Computed values

Formula, Space group, Case, Functional, Remark, Calculated minimum vertical band gap [eV], lab value
zincblende aluminum antimonide, -, at 1 GPa, GW (G₀W₀@PBE), -, 2.495, AlSb (F-43m) at ambient pressure: smallest direct gap 2.2 eV (Gamma-point gap)
Ga3AlP4, P-43m, on the lattice of Ga3AlAs4, HSE06@PBE, -, 1.941, -
zincblende boron phosphide, -, at 4 GPa, GW (G₀W₀@PBE), -, 4.311, "BP (F-43m): smallest direct gap 4.25 eV (film, photo- and electroreflectance)"
B3 zinc(II) oxide, -, "+2% uniaxial strain along [001], other dimensions held", LDA, -, 0.645, "unstrained ZnO (zinc blende, F-43m): band gap 3.27 eV"
Br₆Cs₂NaY, "Fm3̄m, No. 225", on the lattice of Cs2NaYCl6, HSE06@PBE, -, 5.492, -
half-Heusler GePtZr, "F4̄3m, No. 216", on the lattice of TiPtGe, HSE06, -, 2.671, -
layered LiO₂Rh, -, -2% biaxial strain in the (0001) plane, LDA, -, 1.360, -
ordered Ge₀.₇₅Si₀.₂₅, "P4̄m2, No. 115", -, MS2, -, 0.951, -
AlBNP, "R3m, No. 160", +3% shear strain between [1-100] and [0001], PBE+D3(BJ), -, 1.702, -
LaOCl, P4/nmm, at 4.5 GPa, PBEsol+D3, -, 3.731, -
zincblende aluminum arsenide, -, -0.5% uniaxial strain along [111], GW (G₀W₀@PBE), -, 2.977, "unstrained AlAs (F-43m): smallest direct gap 3.1 eV (300 K, at Gamma)"
2H-SiC, P63mc, +1% biaxial strain in the (10-10) plane, GW (G₀W₀@PBE), -, 4.944, "unstrained SiC (3C, F-43m): smallest direct gap 6.0 eV (298 K)"
ordered Ga₀.₅Al₀.₅N, "P3m1, No. 156", +2% biaxial strain in the (0001) plane, HSE06@PBE, -, 3.924, -
AsRbSn, "P6₃mc, No. 186", on the lattice of KSnAs, GW (G₀W₀@PBE), "doubtful: the step to a band edge, which was taken from another method's bands, may not hold here", 0.663, -
AlGa₂N₃, "I4̄m2, No. 119", "+1% biaxial strain in the (001) plane, other dimensions held", PBEsol, -, 2.270, "AlGa2N3 (alloy, P63mc): band gap 4.09 eV (film, photoluminescence peak)"
Al₃AsP₂, "P3m1, No. 156", -, HSE06@PBE, -, 3.203, -
zinc-blende CdS, F-43m, at 8 GPa, PBE, -, 1.285, "CdS (sphalerite, F-43m) at ambient pressure: band gap 2.4 eV"
antifluorite potassium telluride, -, -, LDA, -, 2.108, -
sphalerite (zinc(II) sulfide), -, at 9 GPa, PBEsol+D3, -, 2.949, "ZnS (β, F-43m) at ambient pressure: band gap 3.6 eV (0 K)"
villiaumite (sodium fluoride), -, at 6 GPa, GW (G₀W₀@PBE), -, 11.37, NaF (Fm-3m) at ambient pressure: band gap 11.5 eV (approximate value)
zinc gallium selenide, "I4̄, No. 82", on the lattice of ZnGa2S4, HSE06@PBE, -, 2.666, "unstrained ZnGa2Se4 (defect chalcopyrite, I-4): band gap 2.2 eV (298 K, approximate)"
rhombohedral aluminium carbide, -, +0.75% uniaxial strain along [0001], HSE06, -, 2.919, -
CaN₂Sn, "R3̄m, No. 166", -, PBEsol, -, 0.956, -
α-GeTe, R3m, +0.75% biaxial strain in the (0001) plane, LDA, -, 0.788, -
low quartz (silicon dioxide), -, at 4 GPa, LAK, -, 7.169, "SiO2 (P42/mnm) at ambient pressure: optical gap 8.75 eV (single crystal, 290 K, optical absorption threshold)"
B1 cesium fluoride, -, -, revTPSS, -, 6.008, -
potassium fluoride, "Fm3̄m, No. 225", at 15 GPa, GW (G₀W₀@PBE), -, 11.31, KF (Fm-3m) at ambient pressure: band gap 11.0 eV
zincblende indium(III) phosphide, -, -0.75% uniaxial strain along [001], GW (G₀W₀@LDA), -, 1.226, "unstrained InP (zincblende, F-43m): band gap 1.41 eV (0 K)"
ordered Sc₀.₅Al₀.₅N, "P4/mmm, No. 123", +2.4% uniaxial strain along [110], LDA, -, 0.489, -
YTlTe2, R-3m, -, PBEsol, -, 1.105, -
ZrCoAs, F-43m, -, HSEsol, -, 2.728, -
2H-LiNbS2, P63/mmc, at 12 GPa, TASK, -, 1.856, -